Relaxed structures from a DFT study of Mn on Ga's site in Ga2O3 (R-3c)

They can include metastable forms and reference structures, such as a clean host or a free molecule. Learned potentials proposed many of the starting structures, and made any amorphous part.

A periodic cell (Ga31MnO48, charge +3, net moment 1 μB), relaxed in DD-RSH-CAM:
80
Lattice="-4.9855 -8.6352 0 -9.971 0 0 -4.9855 -2.8784 -8.9624" pbc="T T T"
Ga -10.068 -8.557 -8.759
Ga -7.517 -4.453 -8.765
Ga -14.955 -8.607 -8.676
Ga -12.476 -4.277 -8.655
O -13.928 -10.075 -7.875
O -16.716 -8.8 -7.876
O -9.243 -7.085 -7.863
O -14.194 -7.04 -7.857
O -6.49 -5.797 -7.862
O -11.488 -5.731 -7.853
O -9.202 -4.462 -7.867
O -11.739 -8.788 -7.838
O -11.714 -2.696 -7.834
O -9.227 -10.165 -7.732
O -14.198 -4.363 -7.733
O -6.574 -2.966 -7.742
Ga -12.448 -7.157 -7.015
Ga -7.507 -7.218 -7.041
Ga -9.922 -2.9 -7.044
Mn -4.947 -2.986 -6.746
Ga -17.302 -10.081 -6.402
Ga -12.504 -9.957 -6.387
Ga -14.953 -5.842 -6.444
Ga -9.967 -5.762 -6.432
O -8.248 -8.577 -5.683
O -8.365 -2.881 -5.7
O -10.718 -10.263 -5.63
O -15.628 -10.21 -5.589
O -13.237 -8.461 -5.58
O -15.95 -7.228 -5.608
O -10.945 -7.21 -5.618
O -13.217 -5.89 -5.604
O -8.224 -5.904 -5.623
O -10.709 -4.176 -5.619
O -5.688 -4.209 -5.591
O -13.455 -2.87 -5.616
Ga -9.947 -8.62 -4.783
Ga -12.436 -4.355 -4.771
Ga -7.508 -4.325 -4.778
Ga -14.952 -8.617 -4.724
Ga -12.46 -7.199 -4.188
Ga -7.462 -7.179 -4.207
Ga -9.984 -2.863 -4.185
Ga -4.987 -2.873 -4.008
O -11.475 -8.643 -3.38
O -6.497 -8.625 -3.363
O -9.19 -7.33 -3.391
O -11.714 -5.63 -3.361
O -6.719 -5.607 -3.39
O -8.987 -4.288 -3.394
O -3.999 -4.326 -3.354
O -11.723 -3.004 -3.394
O -6.737 -2.993 -3.354
O -4.212 -1.297 -3.363
O -14.202 -7.321 -3.331
O -9.209 -1.3 -3.34
Ga -5 -5.758 -2.578
Ga -9.962 -5.748 -2.579
Ga -2.463 -1.436 -2.569
Ga -7.483 -1.412 -2.526
Ga -9.941 -8.65 -1.968
Ga -12.482 -4.336 -1.952
Ga -7.498 -4.261 -1.967
Ga -14.964 -8.625 -1.923
O -10.653 -7.064 -1.159
O -8.486 -5.686 -1.163
O -5.763 -4.433 -1.151
O -3.284 -2.765 -1.156
O -8.211 -8.767 -1.097
O -5.794 -7.095 -1.053
O -13.475 -5.789 -1.087
O -10.752 -4.464 -1.138
O -8.257 -2.7 -1.096
O -10.955 -1.444 -1.104
O -5.986 -1.411 -1.128
O -13.251 -8.701 -1.036
Ga -12.339 -7.161 -0.406
Ga -7.58 -7.115 -0.4
Ga -9.993 -2.913 -0.334
Ga -5.03 -2.856 -0.293

A periodic cell (Ga31MnO48, charge +2, net moment 2 μB), relaxed in DD-RSH-CAM with forces of up to 0.19 eV/Å left:
80
Lattice="-4.9855 -8.6352 0 -9.971 0 0 -4.9855 -2.8784 -8.9624" pbc="T T T"
Ga -10.055 -8.54 -8.77
Ga -14.931 -8.623 -8.675
Ga -12.478 -4.288 -8.656
Ga -7.458 -4.334 -8.671
O -13.948 -10.086 -7.856
O -16.71 -8.799 -7.869
O -11.721 -8.764 -7.855
O -9.236 -7.075 -7.862
O -14.195 -7.045 -7.856
O -9.234 -10.147 -7.765
O -6.487 -5.784 -7.849
O -11.493 -5.738 -7.848
O -14.238 -4.359 -7.772
O -9.201 -4.449 -7.849
O -6.645 -2.819 -7.756
O -11.726 -2.709 -7.834
Ga -12.454 -7.184 -7.014
Ga -7.5 -7.218 -7.041
Ga -9.945 -2.9 -7.018
Mn -5.043 -2.964 -6.826
Ga -17.337 -10.101 -6.39
Ga -12.488 -10.064 -6.436
Ga -14.962 -5.826 -6.446
Ga -9.973 -5.759 -6.434
O -8.255 -8.578 -5.679
O -10.722 -10.26 -5.619
O -15.659 -10.212 -5.585
O -13.214 -8.507 -5.605
O -15.945 -7.232 -5.611
O -10.945 -7.209 -5.613
O -13.229 -5.894 -5.611
O -8.23 -5.909 -5.618
O -10.733 -4.188 -5.613
O -5.72 -4.195 -5.614
O -13.481 -2.877 -5.63
O -8.447 -2.886 -5.605
Ga -9.952 -8.628 -4.777
Ga -12.455 -4.347 -4.774
Ga -7.512 -4.327 -4.772
Ga -14.933 -8.632 -4.744
Ga -12.45 -7.207 -4.197
Ga -7.456 -7.19 -4.202
Ga -9.968 -2.871 -4.179
Ga -4.977 -2.877 -4.065
O -11.469 -8.648 -3.377
O -6.492 -8.631 -3.364
O -14.187 -7.324 -3.359
O -9.186 -7.332 -3.391
O -11.711 -5.636 -3.358
O -6.715 -5.609 -3.393
O -8.986 -4.307 -3.363
O -3.995 -4.329 -3.36
O -11.716 -3.009 -3.385
O -6.725 -3.002 -3.356
O -4.206 -1.307 -3.358
O -9.202 -1.3 -3.335
Ga -9.957 -5.76 -2.562
Ga -4.992 -5.768 -2.576
Ga -7.471 -1.426 -2.528
Ga -2.459 -1.442 -2.531
Ga -9.927 -8.648 -1.967
Ga -14.953 -8.627 -1.935
Ga -12.47 -4.322 -1.947
Ga -7.49 -4.285 -1.95
O -10.651 -7.07 -1.153
O -5.739 -4.412 -1.155
O -8.204 -8.766 -1.098
O -13.234 -8.7 -1.051
O -5.755 -7.052 -1.119
O -13.452 -5.777 -1.089
O -8.452 -5.73 -1.135
O -10.734 -4.467 -1.129
O -8.249 -2.709 -1.094
O -3.248 -2.747 -1.131
O -10.942 -1.44 -1.114
O -5.971 -1.404 -1.123
Ga -12.336 -7.162 -0.386
Ga -7.495 -7.17 -0.326
Ga -9.996 -2.904 -0.325
Ga -4.986 -2.833 -0.293

A periodic cell (Ga31MnO48, charge +1, net moment 3 μB), relaxed in DD-RSH-CAM with forces of up to 0.10 eV/Å left:
80
Lattice="-4.9855 -8.6352 0 -9.971 0 0 -4.9855 -2.8784 -8.9624" pbc="T T T"
Ga -14.954 -8.636 -8.678
Ga -9.979 -8.649 -8.671
Ga -12.467 -4.304 -8.671
Ga -7.46 -4.321 -8.671
O -13.954 -10.084 -7.855
O -16.707 -8.774 -7.855
O -14.2 -7.044 -7.855
O -9.058 -10.143 -7.795
O -11.714 -8.77 -7.846
O -9.221 -7.078 -7.845
O -6.485 -5.763 -7.847
O -11.487 -5.746 -7.847
O -14.219 -4.351 -7.793
O -9.198 -4.447 -7.845
O -6.625 -2.776 -7.795
O -11.706 -2.736 -7.847
Ga -12.456 -7.189 -7.02
Ga -7.486 -7.196 -7.02
Ga -9.964 -2.888 -7.02
Mn -4.982 -2.88 -6.886
Ga -17.426 -10.066 -6.442
Ga -12.479 -10.063 -6.442
Ga -14.957 -5.782 -6.442
Ga -9.969 -5.759 -6.434
O -15.706 -10.207 -5.609
O -10.709 -10.238 -5.632
O -13.221 -8.506 -5.609
O -8.232 -8.518 -5.612
O -15.937 -7.201 -5.608
O -10.948 -7.202 -5.607
O -13.225 -5.886 -5.612
O -8.228 -5.886 -5.609
O -10.731 -4.191 -5.609
O -5.719 -4.16 -5.633
O -13.479 -2.876 -5.632
O -8.45 -2.876 -5.611
Ga -14.954 -8.637 -4.767
Ga -9.953 -8.623 -4.772
Ga -12.457 -4.34 -4.772
Ga -7.496 -4.313 -4.772
Ga -12.462 -7.207 -4.193
Ga -7.468 -7.192 -4.192
Ga -9.977 -2.875 -4.193
Ga -4.983 -2.879 -4.105
O -11.469 -8.649 -3.385
O -6.495 -8.635 -3.362
O -14.196 -7.325 -3.361
O -9.202 -7.327 -3.362
O -11.714 -5.634 -3.361
O -6.716 -5.611 -3.385
O -8.991 -4.308 -3.362
O -4.005 -4.327 -3.363
O -11.72 -3.011 -3.384
O -6.725 -3.002 -3.361
O -9.214 -1.31 -3.361
O -4.218 -1.308 -3.361
Ga -9.969 -5.758 -2.546
Ga -4.994 -5.768 -2.533
Ga -7.48 -1.427 -2.533
Ga -2.477 -1.444 -2.533
Ga -14.954 -8.637 -1.946
Ga -9.955 -8.64 -1.943
Ga -12.472 -4.331 -1.943
Ga -7.48 -4.306 -1.944
O -13.213 -8.762 -1.123
O -8.213 -8.766 -1.101
O -10.712 -7.073 -1.128
O -5.748 -7.07 -1.123
O -13.451 -5.777 -1.099
O -8.461 -5.745 -1.127
O -10.734 -4.462 -1.129
O -5.743 -4.45 -1.127
O -3.246 -2.756 -1.127
O -8.245 -2.736 -1.101
O -10.946 -1.448 -1.122
O -5.962 -1.438 -1.126
Ga -12.438 -7.206 -0.317
Ga -7.481 -7.174 -0.316
Ga -9.988 -2.897 -0.318
Ga -4.983 -2.881 -0.293

A periodic cell (Ga31MnO48, net moment 4 μB), relaxed in DD-RSH-CAM with forces of up to 0.24 eV/Å left:
80
Lattice="-4.9855 -8.6352 0 -9.971 0 0 -4.9855 -2.8784 -8.9624" pbc="T T T"
Ga -14.963 -8.643 -8.669
Ga -9.976 -8.647 -8.671
Ga -12.453 -4.334 -8.674
Ga -7.477 -4.315 -8.668
O -6.496 -5.762 -7.851
O -14.164 -4.516 -7.873
O -6.76 -2.727 -7.854
O -13.989 -10.07 -7.841
O -9.033 -10.122 -7.83
O -16.71 -8.777 -7.844
O -11.705 -8.765 -7.837
O -14.197 -7.09 -7.846
O -9.216 -7.076 -7.845
O -11.471 -5.769 -7.846
O -9.215 -4.451 -7.843
O -11.714 -2.75 -7.84
Ga -12.46 -7.199 -7.016
Ga -7.48 -7.198 -7.023
Ga -9.967 -2.879 -7.018
Mn -4.984 -2.885 -6.977
Ga -14.94 -5.773 -6.461
Ga -17.44 -10.074 -6.419
Ga -12.462 -10.067 -6.424
Ga -9.97 -5.754 -6.431
O -5.724 -4.153 -5.674
O -15.706 -10.207 -5.599
O -13.219 -8.501 -5.596
O -8.235 -8.505 -5.604
O -15.934 -7.193 -5.611
O -10.952 -7.184 -5.596
O -13.218 -5.888 -5.601
O -8.225 -5.884 -5.611
O -10.726 -4.187 -5.601
O -13.424 -2.863 -5.566
O -8.457 -2.878 -5.603
O -10.753 -10.173 -5.537
Ga -14.955 -8.633 -4.777
Ga -9.971 -8.615 -4.766
Ga -12.459 -4.321 -4.768
Ga -7.472 -4.31 -4.788
Ga -12.463 -7.194 -4.184
Ga -7.471 -7.192 -4.194
Ga -9.967 -2.877 -4.186
Ga -4.971 -2.85 -4.17
O -6.492 -8.632 -3.366
O -14.197 -7.322 -3.36
O -9.209 -7.318 -3.368
O -11.709 -5.621 -3.354
O -6.711 -5.614 -3.388
O -8.985 -4.321 -3.371
O -4.006 -4.316 -3.364
O -11.698 -3.008 -3.351
O -6.713 -3.013 -3.375
O -9.213 -1.304 -3.363
O -11.482 -8.623 -3.34
O -4.221 -1.292 -3.345
Ga -9.965 -5.756 -2.536
Ga -4.983 -5.757 -2.539
Ga -7.476 -1.444 -2.541
Ga -2.484 -1.437 -2.532
Ga -7.472 -4.326 -1.957
Ga -14.954 -8.632 -1.944
Ga -9.97 -8.637 -1.941
Ga -12.461 -4.32 -1.939
O -13.217 -8.773 -1.12
O -8.236 -8.772 -1.126
O -10.727 -7.069 -1.117
O -5.748 -7.064 -1.127
O -13.444 -5.767 -1.112
O -8.453 -5.764 -1.131
O -10.72 -4.456 -1.119
O -5.736 -4.46 -1.126
O -8.224 -2.762 -1.147
O -3.248 -2.756 -1.117
O -10.95 -1.438 -1.121
O -5.966 -1.447 -1.119
Ga -12.461 -7.21 -0.297
Ga -7.486 -7.205 -0.291
Ga -9.953 -2.881 -0.305
Ga -4.982 -2.888 -0.296

A periodic cell (Ga31MnO48, charge -1, net moment 5 μB), relaxed in DD-RSH-CAM with forces of up to 0.10 eV/Å left:
80
Lattice="-4.9855 -8.6352 0 -9.971 0 0 -4.9855 -2.8784 -8.9624" pbc="T T T"
Ga -14.953 -8.637 -8.664
Ga -9.959 -8.615 -8.672
Ga -12.447 -4.336 -8.672
Ga -7.497 -4.321 -8.672
O -8.888 -9.952 -7.889
O -14.139 -4.595 -7.888
O -6.877 -2.723 -7.888
O -14.009 -10.061 -7.835
O -11.693 -8.764 -7.841
O -16.658 -8.74 -7.835
O -14.193 -7.105 -7.835
O -9.202 -7.045 -7.843
O -11.469 -5.777 -7.845
O -6.499 -5.749 -7.841
O -9.233 -4.447 -7.844
O -11.71 -2.756 -7.84
Mn -4.983 -2.88 -7.132
Ga -12.466 -7.208 -7.015
Ga -7.464 -7.197 -7.015
Ga -9.975 -2.871 -7.015
Ga -17.464 -10.075 -6.429
Ga -12.455 -10.089 -6.428
Ga -9.969 -5.758 -6.431
Ga -14.945 -5.744 -6.429
O -15.714 -10.208 -5.595
O -13.218 -8.511 -5.594
O -8.233 -8.496 -5.592
O -15.934 -7.194 -5.595
O -10.951 -7.191 -5.598
O -13.206 -5.898 -5.593
O -8.236 -5.894 -5.598
O -10.721 -4.193 -5.598
O -8.468 -2.885 -5.592
O -10.77 -10.165 -5.533
O -5.755 -4.252 -5.533
O -13.383 -2.863 -5.533
Ga -14.955 -8.637 -4.784
Ga -9.978 -8.633 -4.77
Ga -12.455 -4.315 -4.77
Ga -7.477 -4.328 -4.769
Ga -4.983 -2.88 -4.255
Ga -12.463 -7.194 -4.186
Ga -7.476 -7.201 -4.187
Ga -9.964 -2.879 -4.187
O -6.493 -8.638 -3.362
O -14.198 -7.327 -3.362
O -9.219 -7.32 -3.367
O -11.697 -5.622 -3.366
O -8.989 -4.329 -3.368
O -3.995 -4.312 -3.36
O -6.716 -3.017 -3.359
O -9.214 -1.306 -3.361
O -4.237 -1.305 -3.359
O -11.495 -8.621 -3.332
O -6.727 -5.646 -3.331
O -11.683 -3.003 -3.332
Ga -9.969 -5.759 -2.529
Ga -4.97 -5.752 -2.541
Ga -7.476 -1.454 -2.54
Ga -2.502 -1.434 -2.541
Ga -9.984 -8.638 -1.955
Ga -12.455 -4.305 -1.955
Ga -7.467 -4.331 -1.955
Ga -14.954 -8.636 -1.945
O -8.254 -8.769 -1.156
O -13.431 -5.738 -1.156
O -8.222 -2.772 -1.157
O -13.222 -8.773 -1.112
O -10.733 -7.066 -1.122
O -5.736 -7.072 -1.111
O -8.457 -5.766 -1.122
O -5.731 -4.454 -1.118
O -10.716 -4.447 -1.123
O -3.249 -2.746 -1.117
O -10.951 -1.434 -1.112
O -5.97 -1.446 -1.117
Ga -12.467 -7.176 -0.292
Ga -7.493 -7.213 -0.292
Ga -9.947 -2.886 -0.292
Ga -4.984 -2.88 -0.296

A periodic cell (Ga31MnO48, charge -2), relaxed in DD-RSH-CAM with forces of up to 0.13 eV/Å left:
80
Lattice="-4.9855 -8.6352 0 -9.971 0 0 -4.9855 -2.8784 -8.9624" pbc="T T T"
Ga -9.961 -8.655 -8.658
Ga -14.956 -8.635 -8.676
Ga -12.485 -4.316 -8.657
Ga -7.465 -4.299 -8.656
O -14.019 -10.057 -7.854
O -8.889 -9.979 -7.913
O -16.656 -8.733 -7.852
O -11.7 -8.744 -7.855
O -14.193 -7.111 -7.853
O -9.207 -7.055 -7.853
O -11.478 -5.769 -7.854
O -6.516 -5.761 -7.856
O -14.167 -4.581 -7.911
O -9.225 -4.444 -7.852
O -11.694 -2.762 -7.856
O -6.855 -2.709 -7.91
Ga -12.479 -7.204 -7.022
Ga -7.463 -7.205 -7.022
Ga -9.969 -2.861 -7.023
Mn -4.985 -2.879 -6.908
Ga -17.52 -10.108 -6.469
Ga -12.399 -10.12 -6.469
Ga -9.971 -5.758 -6.453
Ga -14.95 -5.678 -6.47
O -15.728 -10.204 -5.616
O -13.214 -8.523 -5.616
O -8.233 -8.502 -5.607
O -15.928 -7.183 -5.614
O -10.952 -7.181 -5.604
O -13.216 -5.893 -5.608
O -8.247 -5.896 -5.606
O -10.715 -4.199 -5.607
O -8.466 -2.879 -5.606
O -10.778 -10.122 -5.516
O -5.791 -4.274 -5.517
O -13.345 -2.877 -5.517
Ga -14.956 -8.635 -4.811
Ga -9.971 -8.618 -4.771
Ga -12.448 -4.327 -4.773
Ga -7.495 -4.328 -4.772
Ga -4.986 -2.878 -4.316
Ga -12.474 -7.199 -4.208
Ga -7.469 -7.203 -4.208
Ga -9.969 -2.866 -4.209
O -6.495 -8.637 -3.377
O -14.202 -7.324 -3.376
O -9.217 -7.313 -3.379
O -11.697 -5.627 -3.379
O -8.997 -4.326 -3.382
O -4.001 -4.308 -3.371
O -6.715 -3.014 -3.368
O -9.215 -1.304 -3.376
O -4.238 -1.309 -3.369
O -11.5 -8.61 -3.333
O -6.735 -5.653 -3.333
O -11.675 -3.003 -3.333
Ga -9.971 -5.756 -2.533
Ga -4.971 -5.744 -2.544
Ga -7.475 -1.457 -2.544
Ga -2.509 -1.433 -2.544
Ga -9.991 -8.642 -1.964
Ga -12.458 -4.298 -1.966
Ga -7.463 -4.333 -1.965
Ga -14.957 -8.636 -1.939
O -8.263 -8.764 -1.176
O -13.427 -5.733 -1.176
O -8.223 -2.778 -1.177
O -13.217 -8.778 -1.139
O -10.745 -7.065 -1.136
O -5.736 -7.062 -1.138
O -8.454 -5.774 -1.135
O -5.733 -4.45 -1.125
O -10.715 -4.436 -1.137
O -3.252 -2.745 -1.124
O -10.962 -1.437 -1.138
O -5.97 -1.446 -1.123
Ga -12.488 -7.182 -0.293
Ga -7.48 -7.225 -0.291
Ga -9.945 -2.866 -0.292
Ga -4.985 -2.88 -0.301

A periodic cell (Ga31MnO48, charge -2, net moment 6 μB), relaxed in DD-RSH-CAM:
80
Lattice="-4.9855 -8.6352 0 -9.971 0 0 -4.9855 -2.8784 -8.9624" pbc="T T T"
Ga -14.955 -8.636 -8.668
Ga -9.961 -8.615 -8.675
Ga -12.447 -4.336 -8.675
Ga -7.498 -4.322 -8.676
O -8.892 -9.952 -7.89
O -14.137 -4.593 -7.886
O -6.875 -2.727 -7.887
O -14.014 -10.06 -7.838
O -11.692 -8.761 -7.838
O -16.656 -8.736 -7.834
O -14.193 -7.109 -7.834
O -9.202 -7.049 -7.842
O -11.473 -5.777 -7.846
O -6.503 -5.749 -7.841
O -9.231 -4.444 -7.843
O -11.711 -2.759 -7.839
Mn -4.984 -2.88 -7.13
Ga -12.466 -7.206 -7.013
Ga -7.465 -7.195 -7.013
Ga -9.975 -2.87 -7.013
Ga -17.462 -10.074 -6.432
Ga -12.456 -10.09 -6.431
Ga -9.969 -5.759 -6.433
Ga -14.945 -5.747 -6.431
O -15.714 -10.205 -5.597
O -13.218 -8.515 -5.597
O -8.235 -8.5 -5.595
O -15.93 -7.194 -5.594
O -10.946 -7.192 -5.596
O -13.207 -5.893 -5.594
O -8.236 -5.89 -5.6
O -10.723 -4.196 -5.601
O -8.463 -2.886 -5.591
O -10.77 -10.165 -5.535
O -5.754 -4.252 -5.535
O -13.384 -2.861 -5.535
Ga -14.954 -8.637 -4.781
Ga -9.977 -8.634 -4.767
Ga -12.455 -4.314 -4.768
Ga -7.475 -4.328 -4.767
Ga -4.984 -2.88 -4.255
Ga -12.465 -7.193 -4.189
Ga -7.478 -7.201 -4.19
Ga -9.964 -2.878 -4.19
O -6.496 -8.638 -3.364
O -14.198 -7.323 -3.36
O -9.218 -7.318 -3.365
O -11.698 -5.624 -3.366
O -8.991 -4.328 -3.369
O -3.998 -4.312 -3.361
O -6.715 -3.015 -3.357
O -9.213 -1.308 -3.361
O -4.238 -1.309 -3.359
O -11.498 -8.62 -3.334
O -6.727 -5.649 -3.332
O -11.682 -3.001 -3.333
Ga -9.969 -5.757 -2.528
Ga -4.972 -5.75 -2.539
Ga -7.476 -1.453 -2.539
Ga -2.503 -1.434 -2.54
Ga -9.984 -8.638 -1.957
Ga -12.455 -4.306 -1.957
Ga -7.467 -4.333 -1.956
Ga -14.954 -8.637 -1.945
O -8.255 -8.767 -1.156
O -13.428 -5.738 -1.153
O -8.223 -2.774 -1.157
O -13.222 -8.769 -1.111
O -10.736 -7.068 -1.123
O -5.736 -7.074 -1.112
O -8.452 -5.768 -1.119
O -5.732 -4.45 -1.118
O -10.717 -4.443 -1.123
O -3.251 -2.748 -1.118
O -10.946 -1.435 -1.108
O -5.966 -1.446 -1.115
Ga -12.468 -7.176 -0.288
Ga -7.491 -7.215 -0.288
Ga -9.946 -2.885 -0.287
Ga -4.983 -2.88 -0.293
